Task: estimate the an estimate of Ce³⁺'s light (r²SCAN+U ΔSCF and a learned potential's force constants) result for tetragonal NaBa4Al2B8O18Br3 (P42nm).
Answer: estimated Ce³⁺ Stokes shift 0.18 eV and estimated PL linewidth of each Ce(III) doublet component at T = 300 K 172 meV

Task: estimate the r²SCAN+U result for the (010) surface of Fe8O9 (P-1).
Answer: Ead of H2O on a metal(loid) cation -1.17 eV, Ead of CO on a metal(loid) cation -0.53 eV and CO adsorption energy minus H2O adsorption energy on a metal/metalloid cation 0.64 eV

Q: What does r²SCAN+rVV10 give for the hexagonal Y3GeN2 (21-30) surface (P63/mmc)?
A: The electron work function is 2.6 eV.

Task: estimate the the study of a defect (r²SCAN, along one configuration coordinate) result for the Rh_V defect in orthorhombic Mg3V2O8 (magnesium orthovanadate) (Cmce).
Answer: defect luminescence FWHM at 300 K 0.61 eV and total Huang-Rhys (HR) factor of the defect centre 9.7

Task: estimate the r2SCAN result for rhombohedral Y3Zr5N8 (R-3m).
Answer: atomic volume 13 Å³/atom

Q: What does r2SCAN give for monoclinic Sr2AgScO4 (P21/c)?
A: The heat of formation is -2.7 eV per atom.

Task: estimate the HSE06 result for hexagonal CdSe (cadmium(II) selenide) (P63mc).
Answer: theoretical minimum direct band gap 1.54 eV
Experiment gives CdSe (hexagonal, P63mc) a band gap of 1.7 eV.

Task: estimate the r2SCAN result for monoclinic Cs4ZnO3 (P21/c).
Answer: heat of formation -1.3 eV per atom

Q: What does r2SCAN give for the (12-32) surface of Sr4PdO6 (R-3c)?
A: The surface formation energy is 1.2 J m⁻².

Q: What does r2SCAN give for the He_i defect in orthorhombic TaPd2Cu (Pmmn) (remark: in a cell of 16 atoms)?
A: The binding energy for single-He insertion is -3.91 eV and the ΔV_rel(He_i) is 9.1 Å^3.

Task: estimate the r2SCAN result for skutterudite Co2Sn3Se3.
Answer: calculated density 7.11 g/cm3, signed distance to the hull of all other phases (positive above) -4 meV/atom and cohesive energy of the solid 3.70 eV per atom

Q: What does r²SCAN+rVV10 give for tetragonal CuGaSnSe4 (I-4)?
A: The G-modulus is 24 GPa and the Young's modulus is 61 GPa.

Q: What does a hydrogen-like model (on r²SCAN's band mass) give for the Li_Zn defect in cation-ordered wurtzite Zn3WN4 (remark: a hydrogen-like estimate)?
A: The energy separation between the deepest defect level and the nearest band edge is 0.12 eV and the acceptor level above the VBM is 0.12 eV.

Task: estimate the r²SCAN+rVV10 result for tetragonal Y2InAl2 (P4/mbm).
Answer: heat of formation -0.6 eV per atom

Task: estimate the RPBE result for the (110) surface of Fe7Co (Im-3m).
Answer: ΔE_O (RPBE) -0.667 eV

Task: estimate the r²SCAN+rVV10 result for rhombohedral Er4Sb3Se (R-3m).
Answer: bulk elastic modulus 73 GPa

Q: What does the study of doping limits (r²SCAN+rVV10, against HSE06's band edges) give for monoclinic ZnIn2GeN4 (Pc)?
A: The p-type pinning energy relative to the VBM is 1.20 eV, the n-type doping limit below the CBM is -1.19 eV and the lower of the two doping limits, each measured into the gap from its band edge is -1.19 eV.

Q: What does r²SCAN+rVV10 give for cubic ZrCu4Ag (F-43m)?
A: The G-modulus is 73 GPa and the Young's modulus is 189 GPa.

Q: What does r2SCAN give for the hexagonal Mg4Pt2AlSi (0001) surface (P-6m2) (remark: on the first side of (0001), next to Mg and Pt)?
A: The dissociation barrier of adsorbed H2 (r2SCAN) is 0.74 eV, the r²SCAN barrier height Eb for dissociative chemisorption of gaseous H2 is 0.654 eV, the r2SCAN dissociative adsorption energy of H2 (adjacent fragments) is 0.26 eV and the TS energy for H2 bond scission calculated with the r2SCAN meta-GGA is 0.65 eV.

Q: What does r2SCAN give for beta1-NiZn (P4/mmm)?
A: The heat of formation is -0.3 eV per atom.

Task: estimate the r²SCAN+U result for monoclinic K2Zn2Mo3O12 (P21/c).
Answer: bulk elastic modulus 39 GPa

Q: What does r2SCAN give for Sc4AsSe4 (I4/m)?
A: The G-modulus is 46 GPa and the Young's modulus is 113 GPa.

Task: estimate the r2SCAN result for triclinic Ca3Al3N5 (P-1).
Answer: atomic volume 13 Å³/atom

Task: estimate the the study of a defect in HSE06 (with r²SCAN+rVV10's lattice and size correction) result for interstitial H in Hg4BeSe5 (I-4).
Answer: formation energy of interstitial H⁺ at the valence band maximum (HSE06, relative to H2 gas) 0.56 eV